1. epsilon-iron monosilicide (P2_13, #198): DFT-r2SCAN G_Hill 167.3 GPa, VRH-averaged elastic modulus E 408.9 GPa, E − E(CsCl-type) -3.05 meV per atom, ν_VRH 0.222, v_L (polycrystal) 8.470 km s⁻¹; vs measured: shear modulus = 116.5 GPa (ultrasonic interferometry with synchrotron X-rays), Young's modulus = 312 GPa (polycrystal, 273 K, flexural resonance)
2. BiKLi2S4 (I-42m, #121): DFT-PBEsol θ_D from elastic constants 225.5 K
3. CdKSb (P6_3/mmc, #194): DFT-PBEsol elastic modulus C44 10.69 GPa, ν_VRH 0.226, v_L (polycrystal) 3.170 km s⁻¹, polycrystalline transverse sound velocity 1.886 km s⁻¹, θ_D from elastic constants 192.6 K; vs measured: CdKSb (tetragonal, P4/nmm): longitudinal speed of sound = 2.688 km/s (ceramic, 300 K, ultrasonic echometer), transverse speed of sound = 1.565 km/s (ceramic, 300 K, ultrasonic echometer)
4. ordered Mg0.5Hg0.5S (R-3m, #166), biaxially strained by +1% in the (0001) plane: r2SCAN+D3(BJ) static ε_r 8.0
5. Al2NP (R3m, #160), biaxially strained by -1.2% in the (0001) plane: rev-vdW-DF2 elastic strain energy 3.356 meV per atom, mean in-plane stress σ_∥ (positive = tensile) -2.932 GPa
6. Hf2S2Se4Zr (C2/m, #12): r2SCAN+rVV10 density 6.240 g cm⁻³, mean nearest-neighbour distance 2.615 Å, length of lattice vector a 13.88 Å, unit cell dimension b 3.723 Å, lattice constant c 8.855 Å, β (conventional cell) 105.6 degrees
7. IrNiZnZr (F-43m, #216): DFT-r2SCAN calculated bandgap energy 0.00 eV
8. ordered Cs1.5Rb0.5LiP (Pm, #6): PET-MAD-S 1.6 (machine-learned potential) bulk modulus 17 GPa
9. CuPd2Sn2 (C2/m, #12): OFR2 calculated bandgap energy 0.00 eV
10. PtSSe5Sn2 (Cm, #8): OFR2 hole conductivity effective mass (directional harmonic mean) 0.419 m₀
11. Ag2TlBSe4 (I-4): DFT-r2SCAN volume per atom 24.1 Å3/atom
12. GeLi2Se3 (Imm2, #44): DFT-HSE06 calculated minimum direct band gap 1.610 eV
13. GeMgZn (F-43m, #216): DFT-HSE06 volume per atom 18.9 Å3/atom
14. Br6Li2RbSb (R-3, #148), (0001)-plane biaxial strain: +1.6%, cell clamped out of plane: DFT-PBEsol elastic strain energy 1.882 meV per atom, mean in-plane stress σ_∥ (positive = tensile) 0.541 GPa
15. AsGe3NbTa (Cm, #8): AM05 calculated bandgap energy 0.00 eV
16. S3Se2TeZr3 (P3m1, #156): r2SCAN+rVV10 calculated bandgap energy 0.00 eV
17. FI2KSn (P2_1/m, #11), biaxially strained by +1.5% in the (001) plane: DFT (LDA) elastic strain energy 1.239 meV per atom, mean in-plane stress σ_∥ (positive = tensile) 0.415 GPa
18. Al2CaMg2N4 (Cm, #8): AK13 calculated bandgap energy 3.53 eV
19. LaS2Sc (P4/mmm, #123), in the unit cell of LaYS2: HISS N(E) within ~0.2 eV of E_F 0.551 states/eV per atom, average Fermi velocity 6.679 10⁵ m/s
20. C2MoY (P6_3/mmc, #194), in the unit cell of ScMoC2: PBEsol+DMFT largest long-lived d-shell local moment in the paramagnetic state 0.063 Bohr magnetons, largest instantaneous d-shell moment m_inst 1.702 Bohr magnetons, quasi-particle mass in units of the bare band mass 1.039
21. 2H-CuO2Y, +0.8% strain applied along the [0001] axis: DFT-HSE06 calculated minimum direct band gap 4.093 eV, elastic strain energy 0.694 meV per atom, σ (uniaxial, tension positive) 1.820 GPa
22. Nb7Pt (I4/mmm, #139): MACE-MPA-0 (machine-learned potential) (remark: without LO-TO splitting) highest-frequency Γ mode without LO–TO splitting 217 1/cm
23. ordered Sc0.6Ga0.2Al0.2N (R3m, #160): DFT-r2SCAN (remark: without LO-TO splitting) highest-frequency Γ mode without LO–TO splitting 780 1/cm
24. Al8PAs3Sb4 (R3m): DFT (LDA) effective mass of electrons 0.20 m₀